Computed values

Lu3TlB in Pm-3m / DFT (r2SCAN) / formation enthalpy: -0.35 eV/atom
HfNi₂Zr₃ in #42 / DFT (r2SCAN) / formation enthalpy: -0.31 eV/atom
CaO₃V in #62 / DFT (r2SCAN) / formation enthalpy: -3.02 eV/atom
Al₂S₅Zn₂ in #156 / r²SCAN+rVV10 / formation enthalpy: -1.04 eV/atom
delta-tungsten carbide / DFT (r2SCAN) / formation enthalpy: -0.17 eV/atom; vs observed: formation enthalpy = -41 kJ/mol (simple hexagonal metal sublattice, 298 K)
TiVSn in Pnma / DFT (r2SCAN) / formation enthalpy: -0.18 eV/atom
Al₆AuDy₂Si₄ in #166 / DFT-PBE / formation enthalpy: -0.39 eV/atom
BaGaGeH in #156 / DFT (r2SCAN) / formation enthalpy: -0.62 eV/atom
YOCl in Pmmn / HSE06+D3 / formation enthalpy: -3.31 eV/atom; vs observed: YOCl (P4/nmm): formation enthalpy = -1020 kJ/mol (powder, 298 K, oxide melt drop solution calorimetry)
LaPtAs in I4/mmm / DFT-PBE / formation enthalpy: -0.95 eV/atom
Na2Rh3PtB4 in C222 / DFT (r2SCAN) / formation enthalpy: -0.38 eV/atom
InCl in P213 / r²SCAN+rVV10 / formation enthalpy: -0.97 eV/atom; vs observed: InCl (cubic, P213): formation enthalpy = -186.2 kJ/mol (298 K)
tetragonal LiO₂Y / DFT (r2SCAN) / formation enthalpy: -3.15 eV/atom
Be₃CuS₄ in #160 / r²SCAN+rVV10 / formation enthalpy: -0.97 eV/atom
NaO₃Ru in #148 / DFT (r2SCAN) / formation enthalpy: -1.41 eV/atom
HfN₃Ta in #63 / DFT (r2SCAN) / formation enthalpy: -1.52 eV/atom